First-principles data

orthorhombic copper monotelluride (CuTe) [Cmcm, orthorhombic]; r²SCAN; average volume per atom: 25 Å³ per atom; vs experiment: CuTe (Pmmn): volume = 21.37 Å³/atom (diffraction)
Tl2NbOF5 [I4mm]; HSE06; calculated direct gap Eg^dir: 5.00 eV